{"formula": "HfSSe", "sg": "P-3m1, No. 164", "case": "two-dimensional structure, layer count 4", "xc": "PET-OMat-S+D3(BJ) (machine-learned potential)", "cleaving energy [J/m2]": 0.43}
{"formula": "ordered Zr0.5Ti0.5Te2", "sg": "P2/m, No. 10", "case": "two-dimensional structure, layer count 2", "xc": "LDA", "work function φ [eV]": 5.13}
{"formula": "Zr2TiN3", "sg": "Immm", "xc": "MACE-MPA-0 (machine-learned potential)", "cell volume per atom [Å³/atom]": 11.5}
{"formula": "alpha-alane (AlH3)", "case": "(11-20)-oriented surface, 11.2 Å thick film", "xc": "PBEsol+D3(BJ)", "ionization potential (IP) [eV]": 6.49}
{"formula": "Al2Ga2GeO8", "sg": "C2/m, No. 12", "case": "neutral point defect Ge(i), cell size N_atoms = 26", "xc": "HSE06@PBE", "calculated largest energy gap near the Fermi level [eV]": 2.283, "calculated HOMO-LUMO gap [eV]": 2.283}
{"formula": "Li2TaNbO6", "sg": "R3", "case": "neutral O vacancy (site 1 of 2), 40-atom cell", "xc": "PBE", "calculated largest energy gap near the Fermi level [eV]": 3.065, "calculated HOMO-LUMO gap [eV]": 0.389}
{"formula": "(100) SnAuCu surface", "sg": "I4/mmm, No. 139", "case": "8.1 Å thick film", "xc": "r²SCAN", "remark": "doubtful: the k-mesh, or the interpolation on it, may be too coarse", "mean density of states in a window of roughly ±0.2 eV centred on EF [states/eV per atom]": 0.292}
{"formula": "(11-20) PtKS6I surface", "sg": "P312, No. 149", "case": "9.2 Å thick film", "xc": "PBEsol", "remark": "doubtful: the average over energy may be far from the value at the Fermi level itself, and can even change the other way", "mean density of states in a window of roughly ±0.2 eV centred on EF [states/eV per atom]": 0.437}
{"formula": "(110) InP surface", "case": "4.2 Å thick film", "xc": "SevenNet-l3i5 (machine-learned potential)", "specific surface energy [J/m2]": 0.48, "experiment": "surface energy 0.86 J/m² ((110) face, fracture surface energy)"}
{"formula": "GeBi2Te4", "sg": "R3m, No. 160", "xc": "r²SCAN", "calculated direct band gap [eV]": 0.418, "experiment": "GeBi2Te4 (R-3m): band gap 0.2 eV"}
{"formula": "Ba2ZrRuO6", "sg": "Fm-3m", "xc": "PBE", "mean density of states in a window of roughly ±0.4 eV centred on EF [states/eV per atom]": 0.288, "electron spin polarization in an energy window around EF [%]": -63.99, "maximum atom-resolved spin moment [μ_B]": 1.364}
{"formula": "(100) FeTeSe surface", "sg": "Pmn2_1, No. 31", "case": "3.8 Å thick film", "xc": "PBE", "remark": "doubtful", "mean NN distance [angstrom]": 2.297, "separation of the film's two opposite outermost atomic planes [angstrom]": 2.556, "minimum interatomic distance [angstrom]": 2.236}